compound  symmetry  case  functional  result  experiment
Ca2Au6Zn9  P6/mmm  -  r²SCAN  volume per atom 19.1 A^3/atom  -
vacancy-ordered double perovskite Cs2TeBr6  -  -  r2SCAN + spin-orbit coupling  band gap E_g including spin-orbit coupling (r2SCAN) 2.03 eV  optical gap 2.68 eV (powder, UV-visible absorption)
Na4Tb3PuS8  R-3m  -  r²SCAN  electron effective mass in the ab plane 7.1 m0  -
MgIn3Ga  P-1  -  r²SCAN  modulus of rigidity (G) 13.9 GPa; Young's modulus 37.8 GPa; Poisson ratio (ν) 0.36; ρ 6.23 g/cm^3; bulk modulus 43.2 GPa; Ranganathan–Ostoja-Starzewski anisotropy index 1.3  -
tetragonal FeZr2H5  P4/ncc, no. 130  -  r²SCAN  modulus of rigidity (G) 77.4 GPa; Young's modulus 196 GPa; Poisson ratio (ν) 0.26; ρ 5.97 g/cm^3; bulk modulus 137 GPa; Ranganathan–Ostoja-Starzewski anisotropy index 0.02  -
BaLaAgSe3  Pnma  -  r2SCAN+rVV10  4d-projected electron count per Ag site in the occupied bands 9.8; occupied Ag 4d band centre relative to the VBM -3.89 eV; 5p-projected electron count per Ba site in the occupied bands 6.0; occupied Ba 5p band centre relative to the VBM -12.81 eV; 5d-projected electron count per La site in the occupied bands 1.8; 4f-projected electron count per La site in the occupied bands 0.2  -
orthorhombic MoO3  -  -  r2SCAN+rVV10  principal EFG component V_zz at the Mo site 5.86 ×10²¹ V/m²; EFG asymmetry parameter η at the Mo site 0.45; magnitude of C_Q(Mo) 3.12 MHz; frequency of the uppermost Mo NQR line 0.901 MHz  -
orthorhombic Pd5CaSb2  Immm, no. 71  Mössbauer signal from 121Sb nuclei  r²SCAN  Sb isomer shift δ (vs. InSb) 1.57 mm/s; signed quadrupole coupling constant (QCC) of Sb -6.24 mm/s; principal EFG component V_zz at the Sb site 14.2 ×10²¹ V/m²; EFG asymmetry parameter η at the Sb site 0.48  -